DFT results

compound  space group  case  functional  remark  result  lab value
ZrSnSSe3  -  nanosheet, -1% uniaxial strain in its plane, at right angles to a shortest lattice vector  DFT-LDA  -  computed Eg 0.00 eV  -
Na2MgH4  I4/mmm, no. 139  -  MACE-MPA-0 (machine-learned potential)  -  K0 39 GPa  -
GaAlTe2  P-6m2, no. 187  -  rev-vdW-DF2  -  K0 24 GPa  -
Ni3Al5  C2/m, no. 12  -  PET-OMat-S (machine-learned potential)  -  formation enthalpy -0.42 eV per atom  -
IrRuZnGa  F-43m, no. 216  -  PBEsol+DMFT  -  largest persistent d-electron local moment in the paramagnet 0.207 Bohr magnetons; largest instantaneous d-electron local moment 1.438 Bohr magnetons; mass enhancement m*/m 1.169  -
SnGePb4  Cm, no. 8  -  WC  -  density of states N(E) averaged over approximately EF ± 0.2 eV 0.227 states/eV per atom  -
C6H16O14  P-1  at 1 GPa  evGW0@r²SCAN  -  computed direct gap Eg,dir 8.629 eV  -
MoPd7  I4/mmm, no. 139  -2.25% biaxial strain in the (100) plane  GFN1-xTB (tight binding)  -  average volume per atom 15.8 Å^3/atom  -
SrPtO3  P63/mmc  -  r²SCAN  -  average electron effective mass 0.89 m0  -
Nb2MnFeIr2Al2  P-4m2, no. 115  -0.75% biaxial strain in the (001) plane  GGA-PBEsol  -  net magnetization 0.11 μB per atom  -
delafossite CuAlO2  R-3m  +2% uniaxial strain along [0001]  LAK  doubtful  hole effective mass mh* harmonically averaged over directions 2.153 m0  unstrained CuAlO2 (delafossite 3R, R-3m): hole mass = 0.9 m_e (single crystal, in the basal plane, 300 K, ARPES)
Ni4HfSi3  Cmm2, no. 35  -  r²SCAN  -  density of states N(E) averaged over approximately EF ± 0.2 eV 0.476 states/eV per atom  -